| Crystal | Space group | System | Theory | Remark | Result | experiment |
|---|---|---|---|---|---|---|
| YAl<sub>2</sub>N<sub>3</sub> | Cmc2<sub>1</sub> | - | GLLB-SC | - | calculated bandgap energy 4.45 eV | - |
| Ni<sub>6</sub>Zn<sub>2</sub>N | Fm-3m | - | DFT (PBEsol) | - | E<sub>f</sub> -0.23 eV atom⁻¹ | - |
| LaCoC2 | Amm2 | - | DFT (r2SCAN) | - | E<sub>f</sub> -0.37 eV atom⁻¹ | - |
| ZrRuNiSi<sub>2</sub> | I-4m2 | - | hybrid DFT (HSE06) | without LO-TO splitting | highest optical phonon frequency at Γ 523 1/cm | - |
| NbRh<sub>2</sub>Zn | P4/mmm | - | HISS | without LO-TO splitting | highest optical phonon frequency at Γ 228 1/cm | - |
| MnFeB<sub>2</sub> | Amm2 | under biaxial strain of +3% in the (001) plane | DFT (r2SCAN) | - | magnetization M 1.14 μB/atom | unstrained MnFeB2 (alloy, Pnma): saturation moment per atom 0.6816 μB (magnetometry) |
| Hg<sub>3</sub>Zn<sub>3</sub>Se<sub>5</sub>Te | P3m1 | - | PET-OMAD-S (machine-learned potential) | - | K<sub>0</sub> 53 GPa | - |
| TaCo<sub>2</sub>B<sub>2</sub> | I4/mmm | - | hybrid DFT (HSE06) | - | average volume per atom 9.4 Å3/atom | - |
| La3GeTe2 | P-3m1 | - | DFT (PBEsol) | - | electron-phonon resistivity at 300 K 32.2 μΩ cm | - |
| Ga<sub>4</sub>NSb<sub>3</sub> | Pmm2 | - | HSEsol | without LO-TO splitting | highest optical phonon frequency at Γ 567 1/cm | - |
| Ti3MoSi2 | Fmm2 | -1% uniaxial strain along [010] | MS-B86bl | - | average volume per atom 15.1 Å3/atom | - |
| Hg4SSe2Te | I-42m | - | Stillinger-Weber (force field) | - | K<sub>0</sub> 53 GPa | - |